{"compound": "Mg3Zn5O8", "space_group": "P3m1", "system": "+3% uniaxial strain along [1-100]", "method": "SevenNet-0 (machine-learned potential)", "volume [Å³ per atom]": 12.4}
{"compound": "MoSi2-type Zr₂Pd", "space_group": "#139", "method": "optB88-vdW", "Debye temperature from elastic constants [K]": 300.5}
{"compound": "W₇Mo", "space_group": "#115", "system": "-1.6% uniaxial strain parallel to [001]", "method": "r2SCAN meta-GGA", "DOS within ~0.2 eV of E_F [states/eV per atom]": 0.305}
{"compound": "TaNbO₄", "space_group": "#47", "method": "SevenNet-0 (machine-learned potential)", "bulk elastic modulus [GPa]": 219}
{"compound": "Sr2HfSnO6", "space_group": "Fm-3m", "method": "DFT (PBE)", "harmonic average of the effective mass of holes over crystal directions [m_e]": 1.234}
{"compound": "TaNb₃Sb₄", "space_group": "#25", "method": "WC", "ΔE_f [eV/atom]": -0.09}
{"compound": "Co₃Fe₂Ni₅", "space_group": "#123", "method": "SevenNet-0 (machine-learned potential)", "C11 [GPa]": 127.4, "C12 [GPa]": 180.5, "C13 [GPa]": 148.9, "C33 [GPa]": 207.4, "C44 [GPa]": 107.9}
{"compound": "InSbSeTe₂", "system": "atomically thin sheet", "method": "optB86b-vdW", "remark": "doubtful", "EA [eV]": 4.52}
{"compound": "Cd₆Sb₃As", "space_group": "#166", "method": "DFT (PBEsol)", "calculated VBM–CBM gap [eV]": 0.00}
{"compound": "HfMoSi₄", "space_group": "#22", "method": "MACE-MPA-0 (machine-learned potential)", "frequency of the lowest Γ-point optical mode (negative values denote imaginary frequencies) [cm-1]": 123.9}
{"compound": "In₅GaAl₂N₈", "space_group": "#8", "system": "(001)-plane biaxial strain: -2.4%", "method": "HSE06@PBE", "calculated minimum direct band gap [eV]": 1.589}
{"compound": "Li₂BiNbO₆", "space_group": "#148", "system": "P = 2 GPa", "method": "r2SCAN meta-GGA", "volume [Å³ per atom]": 11.0}
{"compound": "PbSrHfTiO₆", "space_group": "#25", "method": "DFT (PBEsol)", "frequency of the lowest Γ-point optical mode (negative values denote imaginary frequencies) [cm-1]": 21.44}
{"compound": "W4S5Se3", "space_group": "Cm", "system": "Cm order with 55% unlike pairs", "method": "DFT-LDA", "remark": "doubtful: it includes the strain energy of another functional's geometry", "relative energy vs. the Cm ordering with 45% heteroatomic pairs [meV/atom]": -1.200}
{"compound": "rock-salt ZrN", "space_group": "Fm-3m", "system": "+1.5% biaxial strain in the (001) plane, other dimensions held", "method": "DFT (PBE)", "remark": "without LO-TO splitting", "highest Γ-point phonon frequency [cm-1]": 472}
{"compound": "CrFePtNi", "space_group": "#99", "method": "DFT (PBEsol)", "DOS within ~0.2 eV of E_F [states/eV per atom]": 0.989, "average electron speed at the Fermi level [10⁵ m/s]": 2.679, "DOS spin polarization near E_F [%]": -14.65, "maximum local spin moment [μ_B]": 2.729}
{"compound": "Pd₂Co₃", "space_group": "#166", "method": "MACE-MPA-0 (machine-learned potential)", "volume [Å³ per atom]": 13.0}
{"compound": "Al8PAs7", "space_group": "Pm", "method": "DFT (PBEsol)", "calculated VBM–CBM gap [eV]": 1.28}
{"compound": "TaNiAl₂", "space_group": "#119", "system": "+1% uniaxial strain parallel to [110]", "method": "DFT (PBE)", "DOS within ~0.2 eV of E_F [states/eV per atom]": 0.783, "average electron speed at the Fermi level [10⁵ m/s]": 3.163, "energy difference ΔE with respect to the unstrained lattice [meV/atom]": 1.058, "uniaxial stress (tension positive) [GPa]": 2.247}
{"compound": "Sn₂CSi", "space_group": "#25", "method": "DFT (PBE)", "DOS within ~0.2 eV of E_F [states/eV per atom]": 0.464, "average electron speed at the Fermi level [10⁵ m/s]": 6.013}
{"compound": "Al₃As₂Sb", "space_group": "#119", "method": "DFT (PBEsol)", "remark": "doubtful", "c [Å]": 17.49}
{"compound": "FeCo", "space_group": "R-3m", "method": "DFT (PBEsol)", "volume [Å³ per atom]": 10.7, "experiment": "FeCo (Pm-3m): volume 11.66 Å³/atom (diffraction)"}
{"compound": "Tl₅RbCl₅Br", "space_group": "#47", "system": "(001)-plane biaxial strain: -1.6%", "method": "DFT (PBE)", "d_max from Rb to its first coordination shell [Å]": 3.346, "strain perpendicular to the (001) plane [%]": 1.558}
{"compound": "TiRu₃CN₃", "space_group": "#156", "method": "DFT (PBE)", "volume [Å³ per atom]": 10.4}
{"compound": "BST50", "space_group": "#25", "system": "+2.4% strain along [001], no Poisson relaxation", "method": "HSE06 hybrid DFT", "calculated minimum direct band gap [eV]": 3.791, "experiment": "BaSrTi2O6 (alloy, Pm-3m): smallest direct gap 3.96 eV (film, optical transmittance)"}
{"compound": "LiCsBr₂", "space_group": "#123", "method": "DFT (PBE)", "volume [Å³ per atom]": 32.1}
{"compound": "B₂AlAs₃", "space_group": "#156", "method": "MACE-MPA-0 (machine-learned potential)", "volume [Å³ per atom]": 16.7}
{"compound": "antiperovskite Mn₃ZnC", "space_group": "#221", "method": "DFT (PBE)", "density [g cm⁻³]": 6.943, "⟨d_NN⟩ [Å]": 2.095, "cell length a [Å]": 3.869, "mean bond length between the Zn site and its 12 nearest neighbours [Å]": 2.736, "experiment": "a = 3.93 Å (powder)"}
{"compound": "Ca₂FeCoO₆", "space_group": "#225", "system": "with the lattice vectors of Sr₂FeCoO₆", "method": "r2SCAN meta-GGA", "magnetic moment per atom [μ_B/atom]": 0.60}
{"compound": "RhAl₃", "space_group": "#221", "system": "+1% uniaxial strain parallel to [111]", "method": "revTPSS", "DOS within ~0.2 eV of E_F [states/eV per atom]": 0.309, "average electron speed at the Fermi level [10⁵ m/s]": 6.138, "energy difference ΔE with respect to the unstrained lattice [meV/atom]": 0.674, "uniaxial stress (tension positive) [GPa]": 1.542}
{"compound": "WMoS₂Se₂", "space_group": "#187", "system": "(0001)-plane biaxial strain: +1.2%", "method": "GFN1-xTB (tight binding)", "remark": "doubtful: it relaxed to a cell whose proportions differ from the given one's by over 8%", "volume [Å³ per atom]": 18.6}
{"compound": "CsCl-type thallium iodide", "space_group": "#221", "method": "DFT (PBE)", "ΔE_f [eV/atom]": -0.72, "experiment": "TlI (Cmcm): formation enthalpy -124.3 kJ/mol, or -0.6441 eV/atom (298 K)"}